Calculated properties

- α-MoSi2 [I4/mmm], +1.6% uniaxial strain along [110]: PET-OMAD-S (machine-learned potential) average volume per atom 13.4 Å³/atom; vs experiment: unstrained MoSi2 (I4/mmm): volume = 13.42 Å³/atom (diffraction)
- BaLi2S2 [P-3m1]: GGA-PBE average volume per atom 22.8 Å³/atom
- CdS [P3m1, No. 156]: Stillinger-Weber (force field) average volume per atom 24.8 Å³/atom; vs experiment: CdS (F-43m): volume = 24.81 Å³/atom (diffraction)
- delta-TiCu [P4/mmm]: vdW-DF-cx average volume per atom 13.8 Å³/atom; vs experiment: volume = 14.08 Å³/atom (diffraction)